{"formula": "BiTe", "sg": "P63/mmc", "experiment": "BiTe (P-3m1): volume 33.94 Å³/atom (diffraction)", "xc": "LDA", "volume [Å³ per atom]": 38.9}
{"formula": "Cs2CrClBr5", "sg": "I4mm", "case": "opposite spins on successive (001) layers", "xc": "GGA-PBEsol", "volume [Å³ per atom]": 31.6}
{"formula": "Cd3Hg2S3Te2", "sg": "I-4m2", "case": "uniaxially strained by +1.2% along [001]", "xc": "Stillinger-Weber (force field)", "volume [Å³ per atom]": 28.3}
{"formula": "Sr2Ga2Bi", "sg": "Cmmm", "case": "+3% biaxial strain in the (001) plane", "xc": "r2SCAN+SOC", "volume [Å³ per atom]": 30.2}
{"formula": "ZrCo6P4", "sg": "P-6m2", "case": "+2.4% (10-10) biaxial strain", "xc": "r²SCAN", "volume [Å³ per atom]": 11.6}
{"formula": "InGa6P3As4", "sg": "R3m", "case": "+1% (0001) biaxial strain", "xc": "PET-OMAD-S+D3(BJ) (machine-learned potential)", "volume [Å³ per atom]": 22.0}
{"formula": "C8H28F6N2O4V2", "sg": "P-1", "xc": "PET-OMat-S+D3(BJ) (machine-learned potential)", "volume [Å³ per atom]": 8.7}
{"formula": "Sc2InGa2N5", "sg": "P1", "xc": "PET-OMAD-S (machine-learned potential)", "volume [Å³ per atom]": 10.9}